{"formula": "zinc-blende InP", "sg": "F-43m", "case": "+1% biaxial strain in the (001) plane", "xc": "GGA-PBE", "remark": "without LO-TO splitting", "ω_max(Γ) [1/cm]": 280, "experiment": "unstrained InP (zinc blende, F-43m): highest zone-centre phonon = 305 cm⁻¹ (single crystal, 300 K, Raman scattering)"}
{"formula": "TaVN2", "sg": "P3m1", "xc": "PET-OMAD-S (machine-learned potential)", "remark": "without LO-TO splitting", "ω_max(Γ) [1/cm]": 672}
{"formula": "Ni4SiHf3", "sg": "Pm", "xc": "PET-OMat-S (machine-learned potential)", "remark": "without LO-TO splitting", "ω_max(Γ) [1/cm]": 312}
{"formula": "RbGeBr3", "sg": "Pm-3m", "case": "P = 2 GPa", "xc": "PET-OMat-S (machine-learned potential)", "remark": "without LO-TO splitting", "ω_max(Γ) [1/cm]": 73}
{"formula": "CdZn2O3", "sg": "Imm2", "xc": "PET-MAD-S 1.6 (machine-learned potential)", "remark": "without LO-TO splitting", "ω_max(Γ) [1/cm]": 543}
{"formula": "CoCl2", "case": "free-standing 2D crystal, biaxially strained in plane by +1.2%", "xc": "PET-OMat-S (machine-learned potential)", "remark": "without LO-TO splitting", "ω_max(Γ) [1/cm]": 241}
{"formula": "zinc-blende Si0.5Ge0.5", "case": "ε_biax = -1% in the (001) plane", "xc": "GFN1-xTB (tight binding)", "remark": "without LO-TO splitting", "ω_max(Γ) [1/cm]": 340, "experiment": "Si0.5Ge0.5 (diamond-type random alloy, Fd-3m): highest zone-centre phonon = 490 cm⁻¹ (film, 300 K, Raman scattering)"}
{"formula": "TaN", "sg": "P63/mmc", "xc": "PET-MAD-S 1.6 (machine-learned potential)", "remark": "without LO-TO splitting", "ω_max(Γ) [1/cm]": 673}
{"formula": "Ga4P2AsSb", "sg": "P1", "case": "lattice parameters set to In4P2AsSb values", "xc": "GFN1-xTB (tight binding)", "remark": "without LO-TO splitting", "ω_max(Γ) [1/cm]": 241}
{"formula": "zinc-blende BeS", "sg": "F-43m", "xc": "GGA-PBE", "remark": "without LO-TO splitting", "ω_max(Γ) [1/cm]": 559}
{"formula": "trigonal Se", "case": "+1.6% (0001) biaxial strain, out-of-plane dimension fixed", "xc": "optB88-vdW", "remark": "without LO-TO splitting", "ω_max(Γ) [1/cm]": 197, "experiment": "unstrained Se (P3221): highest zone-centre phonon = 237 cm⁻¹ (Raman-active A1 mode)"}
{"formula": "In2GaAlP4", "sg": "Cm", "case": "ε_biax = -3% in the (001) plane", "xc": "GGA-PBEsol", "remark": "without LO-TO splitting", "ω_max(Γ) [1/cm]": 450}
{"formula": "tetragonal ZrO2", "case": "ε_biax = -2.4% in the (001) plane", "xc": "rigid-ion Morse (force field)", "remark": "doubtful; without LO-TO splitting", "ω_max(Γ) [1/cm]": 788, "experiment": "unstrained ZrO2 (tetragonal, P42/nmc): highest zone-centre phonon = 648 cm⁻¹ (powder, Raman spectroscopy)"}
{"formula": "MgCo2O3", "sg": "P3m1", "xc": "GGA-PBE", "remark": "not the ground state; without LO-TO splitting", "ω_max(Γ) [1/cm]": 530}
{"formula": "HfMo2Cr", "sg": "P2/m", "xc": "SevenNet-0 (machine-learned potential)", "remark": "doubtful: it relaxed to a cell whose proportions differ from the given one's by over 8%; without LO-TO splitting", "ω_max(Γ) [1/cm]": 223}
{"formula": "Sn5Bi3", "sg": "R3m", "xc": "PET-OMAD-S (machine-learned potential)", "remark": "without LO-TO splitting", "ω_max(Γ) [1/cm]": 111}